formula, space group, case, method, remark, result, measured
InAlO₃ (indium aluminum oxide), No. 161, +1% isotropic strain within the (0001) plane, PBEsol, -, theoretical min. direct gap 2.300 eV, -
LuO₇Si₂Y, No. 5, uniaxial strain ε = +2% along [001], PBEsol, -, first-shell Si bond distance (max.) 1.646 Å; avg. transverse strain εT -0.662 %, -
LuNi4Sn, F-43m, +1% biaxial strain in the (001) plane, MACE-MPA-0 (machine-learned potential), -, atomic volume 14.3 Å³ per atom, unstrained LuNi4Sn (F-43m): volume = 14.18 Å³/atom (diffraction)
GeO₈SiSn₂, No. 35, -, r2SCAN, -, atomic volume 10.2 Å³ per atom, -
SSeSn₂Te₂, No. 8, at the lattice parameters of Mo₂SSeTe₂, rVV10, -, mean distance to the closest neighbouring atom 2.714 Å; Sn-site bond length averaged over the 6 nearest neighbours 2.957 Å, -
Ga₃O₄ (gallium oxide), No. 74, at the lattice parameters of Al₃O₄, PBEsol, -, theoretical bandgap 0.00 eV, -
GaAl₅N₆ (gallium aluminum nitride), No. 155, -, PBE, -, atomic volume 10.2 Å³ per atom, -
SnGe (tin germanide), No. 53, +1% isotropic strain within the (001) plane, GFN1-xTB (tight binding), -, atomic volume 28.5 Å³ per atom, -
La₂LuAl₃O₉ (lanthanum lutetium aluminum oxide), No. 65, P = 6 GPa, PBE, -, atomic volume 10.4 Å³ per atom, -
ZrNiSi₂ (zirconium nickel silicide), No. 31, +0.8% isotropic strain within the (001) plane, PBE, -, unit-cell parameter a 3.908 Å; cell parameter along the b axis 5.761 Å; unit-cell edge length c 5.194 Å; theoretical density 5.853 g cm⁻³; mean distance to the closest neighbouring atom 2.476 Å; shortest center-to-vertex distance in the Si coordination polyhedron 2.383 Å, -
Ni3Cu, Pmmm, -, r2SCAN, -, density of electronic states g(E) within roughly 0.2 eV on either side of the Fermi level 1.067 states/eV per atom; ⟨vF⟩ 2.485 10⁵ m/s; spin polarization ratio near the Fermi energy -69.95 %; highest spin moment of any atom 0.702 μ_B, -
L12 HfRh₃, -, -2.4% isotropic strain within the (001) plane, SevenNet-l3i5 (machine-learned potential), without LO-TO splitting, highest phonon wavenumber at q = 0 (without LO–TO splitting) 197 1/cm, -